| Crystal | Symmetry | Case | Functional | Calculated band gap [eV] | lab value |
|---|---|---|---|---|---|
| CsScCdBr6 | P312 | - | r2SCAN+SOC | 3.29 | - |
| TiSe | P-6m2 | on the lattice of TiS | DFT-r2SCAN | 0.00 | - |
| RbScO2 | P63/mmc | - | DD-RSH-CAM | 6.57 | - |
| tetragonal Sr2CaWO6 | - | - | HSE06@PBE | 4.90 | Sr2CaWO6 (P21/c): optical gap 3.6 eV (at room temperature, from the onset of optical absorption) |
| BaLaNO | R3m | (10-10) in-plane biaxial strain of +0.5% | TM | 0.86 | - |
| tellurium dioxide (TeO2) | C2 | (100) in-plane biaxial strain of +3% | DFT-r2SCAN | 3.46 | unstrained TeO2 (amorphous): optical gap 3.37 eV |
| Ga2AlP2Sb | I-4m2 | 1.5 GPa | SCAN | 0.77 | - |
| Ca2ZnO3 | Cmc21 | - | DFT-HSE06 | 4.11 | - |